First-principles data

orthorhombic indium vanadate, on the r2SCAN structure | RPA (remark: Reuss's bound; only a stand-in for this quantity) | K_0: 83 GPa [lab value: bulk modulus 69 GPa (powder, synchrotron X-ray diffraction in a diamond-anvil cell)]
cadmium silicon phosphide chalcopyrite | SCAN | unit-cell parameter a: 5.665 angstrom | c lattice constant: 10.491 angstrom [lab value: a = 5.678, c = 10.431 Å (chalcopyrite, 298 K)]